Calculated properties

r2SCAN+rVV10 gives Cl6LaSnTl in P3, #143 (remark: without LO-TO splitting) a highest Γ-point phonon frequency of 252 cm^-1. r2SCAN meta-GGA predicts that RbLiPb2Te3 in R3m (remark: without LO-TO splitting) has a highest Γ-point phonon frequency of 329 cm^-1. r2SCAN meta-GGA gives CsF5Hf in Pnma, #62 (remark: without LO-TO splitting) a highest Γ-point phonon frequency of 641 cm^-1. r2SCAN+rVV10 predicts that rubidium germanium bromide in Pna2_1, #33 (remark: without LO-TO splitting) has a highest Γ-point phonon frequency of 216 cm^-1. r2SCAN+rVV10 gives BiLaO2Te in C2/m, #12 (remark: without LO-TO splitting) a highest Γ-point phonon frequency of 428 cm^-1. r2SCAN meta-GGA gives sodium orthovanadate in R3c, #161 (remark: without LO-TO splitting) a highest Γ-point phonon frequency of 852 cm^-1. r2SCAN+rVV10 gives ordered As2Te1.5S1.5 in Pc, #7 (remark: without LO-TO splitting) a highest Γ-point phonon frequency of 367 cm^-1. r2SCAN+D4 predicts that tellurium dioxide in P-42_1m, #113 (remark: without LO-TO splitting) has a highest Γ-point phonon frequency of 789 cm^-1. In experiments on TeO2 (alpha-TeO2 tetragonal, P41212), the highest zone-centre phonon is 784 cm⁻¹ (single crystal, polarized Raman). r2SCAN meta-GGA predicts that lanthanum metaphosphate in C2/m, #12 (remark: without LO-TO splitting) has a highest Γ-point phonon frequency of 1262 cm^-1. r2SCAN meta-GGA gives HoKO6Ti2 in Pbcm, #57 (remark: without LO-TO splitting) a highest Γ-point phonon frequency of 827 cm^-1. r2SCAN meta-GGA gives lithium hexafluorosilicate in P-3m1, #164 (remark: without LO-TO splitting) a highest Γ-point phonon frequency of 742 cm^-1. DFT (PBEsol) predicts that RbTi2N3 in P-3m1 (remark: without LO-TO splitting) has a highest Γ-point phonon frequency of 659 cm^-1.